First-principles data

At the PET-OMat-S (machine-learned potential) level, Ni2Pd3PtSi3 [Amm2] (+2% uniaxial strain along [100]) shows an average volume per atom of 13.5 A^3/atom.
In the lab, BN (P63/mmc) at ambient pressure shows a volume of 9.04 Å³/atom (diffraction). At the LDA level, hexagonal boron nitride (at 0.5 GPa) shows an average volume per atom of 8.6 A^3/atom.
According to PBE, GaAgCo [P3m1] (spins alternating (10-10) planes) has an average volume per atom of 14.8 A^3/atom.
At the MACE-MPA-0 (machine-learned potential) level, Ti2WZrC4 [R-3m] (-1.5% biaxial strain in the (0001) plane) shows an average volume per atom of 10.8 A^3/atom.
According to LDA, rhodplumsite (Pb2Rh3S2) (+1% biaxial strain in the (0001) plane) has an average volume per atom of 18.6 A^3/atom.
According to PBE, epsilon-iron monosilicide [P2_13] (at 16 GPa) has an average volume per atom of 10.3 A^3/atom.
In the lab, Co (Fm-3m) shows a volume of 11.13 Å³/atom (diffraction). At the r2SCAN level, cobalt [Im-3m] shows an average volume per atom of 11.0 A^3/atom.
According to SevenNet-0 (machine-learned potential), In2GaAlO6 [Cm] (+2% biaxial strain in the (001) plane) has an average volume per atom of 12.4 A^3/atom.
According to PBEsol, AlIn6As7 [Cm] (+1.6% uniaxial strain along [100]) has an average volume per atom of 27.5 A^3/atom.
At the PET-OMAD-S (machine-learned potential) level, Na3InSe2 [Pmmm] shows an average volume per atom of 31.4 A^3/atom.
According to PBEsol, VZrN2 [P-6m2] has an average volume per atom of 10.0 A^3/atom.
At the PET-OMat-S (machine-learned potential) level, NbTaC2 [P-6m2] (at 3 GPa) shows an average volume per atom of 11.2 A^3/atom.